compound  symmetry  system  experiment  theory  remark  result
Co3Ni5Si8  Pm  -  -  LDA  -  near-Fermi-level density of states (DOS, window half-width ≈ 0.4 eV) 0.337 states/eV per atom
K2ZnZrO4  F-43m, No. 216  -  -  MACE-MPA-0 (machine-learned potential)  without LO-TO splitting  highest-frequency Γ mode without LO–TO splitting 882 cm⁻¹
HfO2  P42/nmc  -2.4% biaxial strain in the (100) plane  unstrained HfO2 (phase not stated): band gap 5.5 eV (approximate)  HSE06@PBE  -  computed electronic band gap 6.37 eV
Zn2InGa3O8  R-3m  -  -  r2SCAN  -  computed min. direct gap 2.679 eV
chromium antimonide  Pnma, No. 62  at 10 gigapascals  CrSb (P63/mmc) at ambient pressure: volume 19.88 Å³/atom (diffraction)  PBE  -  volume per atom 18.1 A^3/atom
LaRh2InBi  I4mm, No. 107  -  -  LAK  doubtful: it includes the strain energy of another functional's geometry  enthalpy of formation -0.45 eV/atom
Cu2S  I41/amd  +1.5% biaxial strain in the (001) plane  -  PBEsol  -  near-Fermi-level density of states (DOS, window half-width ≈ 0.2 eV) 0.073 states/eV per atom; E_strained − E_unstrained 1.482 meV/atom; mean biaxial stress (tension positive) 1.099 GPa
HfTiGe2  Amm2  -  -  PBEsol  -  maximum distance from Ti to its first-shell neighbors 3.080 Å
Cu2InGaO4  C2/m, No. 12  at 7.5 gigapascals  -  PBEsol  doubtful  directionally averaged hole effective mass (harmonic mean) 2.037 m0
CdGe2I6  P-3m1, No. 164  +1% (0001) biaxial strain  -  rev-vdW-DF2  doubtful  electron effective mass m* 0.64 m0
ordered Ge0.5Si0.5O2  Cmmm, No. 65  -0.8% (001) biaxial strain  -  SevenNet-l3i5 (machine-learned potential)  -  volume per atom 8.7 A^3/atom
InBPAs  P-4m2  -  -  PBE  -  density ρ 4.959 g/cm^3; avg. NN distance rNN 2.273 Å; a-axis length 3.698 Å; unit-cell parameter c 11.34 Å; average nearest-neighbor distance at the 4-coordinate B site 2.145 Å
BaMgMoWO8  I-4, No. 82  -  -  BLYP  -  electron effective mass m* 1.61 m0
MnAl6  Cmcm  -  -  PBEsol  -  volume per atom 15.1 A^3/atom
IrCoNi2Si8  P4mm, No. 99  -  -  PBE  -  enthalpy of formation -0.43 eV/atom
Rb3TaO8  I-42m, No. 121  using the Cs3TaO8 cell parameters  -  HSE06@PBE  -  computed min. direct gap 5.446 eV